crystal & symmetry & system & functional & remark & volume per atom [A^3/atom] & lab value \\
\hline
tetradymite-type Bi$_{2}$Se$_{2}$Te & - & - & r2SCAN+rVV10 & - & 30.8 & volume 29.43 Å³/atom (diffraction) \\
cubic ZrPtGe & No. 216 & -4.5% biaxial strain in the (001) plane & DFT (r2SCAN) & - & 18.8 & unstrained ZrPtGe (Pnma): volume 16.91 Å³/atom (295 K, diffraction) \\
rhombohedral In$_{3}$Ga$_{2}$N$_{4}$As & No. 160 & +1.5% uniaxial strain along [0001] & PET-OMAD-S (machine-learned potential) & - & 16.0 & - \\
rhombohedral AgNa$_{2}$BiBr$_{6}$ & No. 146 & - & DFT (PBEsol) & - & 29.9 & - \\
rhombohedral In$_{3}$Al$_{2}$AsSb$_{4}$ & No. 160 & at 1.5 GPa & DFT (PBEsol) & - & 30.2 & - \\
trigonal Hf$_{2}$SnS$_{6}$ & No. 164 & at 1.5 GPa & optB88-vdW & - & 21.6 & - \\
tetragonal Hf$_{2}$N$_{2}$S & No. 139 & - & DFT (r2SCAN) & - & 20.0 & - \\
tetragonal BaSrLa$_{4}$Zn$_{2}$O$_{10}$ & No. 97 & - & DFT (r2SCAN) & - & 15.1 & - \\
NaCdPSe4 & I-4 & - & MACE-MPA-0 (machine-learned potential) & doubtful: it relaxed to a cell whose proportions differ from the given one's by over 8% & 31.5 & - \\
hexagonal La$_{2}$Ni$_{2}$AsP & No. 187 & - & HISS & - & 19.6 & - \\
cubic BaFeO$_{3}$ & No. 221 & +1.2% biaxial strain in the (111) plane & PET-OMat-S (machine-learned potential) & - & 13.3 & unstrained BaFeO3 (R3m): volume 13.08 Å³/atom (293 K, diffraction) \\
In4Sb3P & Cm & +1% uniaxial strain along [001] & HISS & - & 32.0 & - \\
orthorhombic SrRh$_{2}$Sn$_{2}$ & No. 69 & - & rev-vdW-DF2 & - & 23.5 & - \\
pyrochlore Lu2V2O7 & Fd-3m & +1.2% uniaxial strain along [110] & MACE-MPA-0 (machine-learned potential) & - & 11.3 & - \\
MnP-type nickel monosilicide & - & -2% uniaxial strain along [100] & hybrid DFT (HSE06) & - & 11.7 & unstrained NiSi (Pnma): volume 12.09 Å³/atom (diffraction) \\
monoclinic Y$_{2}$Ag$_{2}$TeSe$_{3}$ & No. 8 & - & PET-MAD-S 1.6 (machine-learned potential) & - & 25.8 & - \\
monoclinic NiCu$_{5}$ & No. 12 & - & mBEEF & - & 11.1 & - \\
TaTi2SiC4 & P3m1 & at 4.5 GPa & hybrid DFT (HSE06) & - & 12.2 & - \\
trigonal CaZn$_{5}$Te$_{6}$ & No. 162 & - & DFT (r2SCAN) & - & 25.2 & - \\
hexagonal ZrPd$_{3}$Si$_{2}$ & No. 191 & - & DFT (PBEsol) & - & 15.6 & - \\
Pd5Au2Cu & I4/mmm & - & HSE12 & - & 15.3 & - \\
AuSn & I4/mmm & - & SG4 & - & 22.3 & AuSn (P63/mmc): volume 22.35 Å³/atom (diffraction) \\
costibite (cobalt antimony sulfide) & - & - & PET-OMat-S (machine-learned potential) & - & 17.2 & volume 17.15 Å³/atom (diffraction) \\
rhombohedral Ge$_{7}$S$_{3}$Se$_{4}$ & No. 160 & - & hybrid DFT (HSE06) & - & 22.4 & - \\
tetragonal Ba$_{2}$ScAgO$_{4}$ & No. 123 & - & MACE-MPA-0+D3(BJ) (machine-learned potential) & - & 18.0 & - \\
orthorhombic Zn$_{7}$S$_{3}$Te$_{4}$ & No. 44 & - & DFT (r2SCAN) & - & 24.4 & - \\
W₂SeSTe₂ & Pm & - & r2SCAN+rVV10 & - & 22.5 & - \\
rhombohedral Sc$_{2}$BaSnO$_{6}$ & No. 146 & - & DFT (LDA) & - & 13.0 & - \\
KN3 & R-3m & - & PET-OMat-S (machine-learned potential) & - & 21.3 & KN3 (I4/mcm): volume 16.62 Å³/atom (diffraction) \\
ScGa2AlN4 & Pmm2 & +2% uniaxial strain along [100] & DFT (r2SCAN) & - & 12.0 & - \\
perovskite yttrium scandate & - & - & r2SCAN+D3(BJ) & - & 12.1 & - \\
orthorhombic SrCaAg$_{2}$Ni$_{2}$Si$_{4}$ & No. 21 & - & mBEEF & - & 17.6 & - \\